DFT results

Crystal	Space group	System	Theory	Remark	Highest zone-center phonon frequency [cm-1]	expt.
monoclinic Sc4TiO8	#12	+1.5% biaxial strain parallel to (010), zero out-of-plane strain	r2SCAN	without LO-TO splitting	698	-
orthorhombic Li3H2F	#71	-	PET-MAD-S 1.6 (machine-learned potential)	without LO-TO splitting	1022	-
rhombohedral MgB2GeO6	#148	-	PBEsol	without LO-TO splitting	1236	-
orthorhombic Ga5As4Bi	#44	-	PET-OMat-S (machine-learned potential)	without LO-TO splitting	245	-
cubic gallium oxide (Ga2O3)	#206	at 4.5 GPa	r2SCAN	without LO-TO splitting	743	Ga2O3 (β, C2/m) at ambient pressure: highest zone-centre phonon = 772 cm⁻¹ (298 K, Ag(10), highest Raman-active mode)
tetragonal Al2SnTe	#122	-	r2SCAN	without LO-TO splitting	341	-
CaLaPrZn	I4/mmm	-	PET-OMat-S (machine-learned potential)	without LO-TO splitting	151	-
rhombohedral ZrHgSe2	#166	-	PBEsol	without LO-TO splitting	256	-
Nb2MoRu4Ag	P4/mmm	-	PBEsol	without LO-TO splitting	240	-
tetragonal CaAg2Ge2	#139	-1% uniaxial strain parallel to [110]	PET-MAD-S 1.6 (machine-learned potential)	without LO-TO splitting	263	-
Ne	Pm-3n	-	SevenNet-l3i5+D3(BJ) (machine-learned potential)	without LO-TO splitting	132	-
ScFeGa5	P4/mmm	-	PBEsol	without LO-TO splitting	297	-
tetragonal Ti4Cr4C3N	#107	-	r2SCAN	without LO-TO splitting	678	-
rhombohedral Ga3AlP3Sb	#160	-	PET-OMat-S (machine-learned potential)	without LO-TO splitting	419	-
rhombohedral Y2Sc2AlN5	#160	-	CAM-B3LYP+SOC	without LO-TO splitting	714	-
orthorhombic sulfur (S)	#67	at 2 GPa	LDA	without LO-TO splitting	731	S (Fddd) at ambient pressure: highest zone-centre phonon = 476.8 cm⁻¹ (vibrational spectroscopy below 20 K)
trigonal HgCd3S2Te2	#156	-	SevenNet-l3i5 (machine-learned potential)	without LO-TO splitting	249	-
tetragonal CsKS	#131	-	r2SCAN	without LO-TO splitting	179	-
orthorhombic Pt2Ge3SeTe4	#44	-	PBEsol	without LO-TO splitting	156	-
tetragonal MoRh2Zn	#139	-	PBEsol	without LO-TO splitting	221	-
rhombohedral ordered Mg0.5Cd0.5O	#160	-	r2SCAN	without LO-TO splitting	577	-
AlBSb2	P-4m2	-	PBEsol	without LO-TO splitting	517	-
tetragonal AuIn2AsTe2	#119	-	PBEsol+D3	without LO-TO splitting	215	-
orthorhombic RuWO5	#38	-	PET-MAD-S 1.6 (machine-learned potential)	without LO-TO splitting	877	-
trigonal Li2TiN2	#164	+1.2% uniaxial strain parallel to [1-100]	LDA+U	without LO-TO splitting	694	-
hexagonal V3GaC2	#194	-	PBEsol	without LO-TO splitting	711	-
tetragonal Na3O4F	#139	-	SevenNet-l3i5 (machine-learned potential)	without LO-TO splitting	1162	-
LiZrIrNi	F-43m	-	r2SCAN	without LO-TO splitting	409	-
monoclinic LaAlSeS	#6	-	PBEsol	without LO-TO splitting	317	-
rhombohedral CaSb2SnO6	#146	-	MACE-MPA-0 (machine-learned potential)	without LO-TO splitting	641	-
monoclinic InSiTe2S	#5	at 1 GPa	r2SCAN+D3(BJ)	without LO-TO splitting	535	-
tetragonal WCo3In2	#123	-	r2SCAN	without LO-TO splitting	234	-